Formula  Space group  Case  expt.  Functional  Remark  Top optical phonon [cm-1]
P  R-3m  at 4 GPa  P (orthorhombic A17 black phosphorus, Cmce) at ambient pressure: highest zone-centre phonon 467 cm⁻¹ (Raman)  DFT (LDA)  without LO-TO splitting  555
SnGeSiO6  P312  -  -  r²SCAN+D3(BJ)-ATM  without LO-TO splitting  791
LaAlIn2O6  R-3  -  -  optPBE-vdW  without LO-TO splitting  584
RbAlSe2  R-3m  -  -  DFT (r2SCAN)  without LO-TO splitting  354